{"compound": "B4 V3", "space_group": "Immm, #71", "system": "-1% uniaxial deformation along [100]", "method": "DFT (PBEsol)", "average volume per atom [Å³/atom]": 8, "observed": "unstrained B4 V3 (Immm): volume = 8.52 Å³/atom (diffraction)"}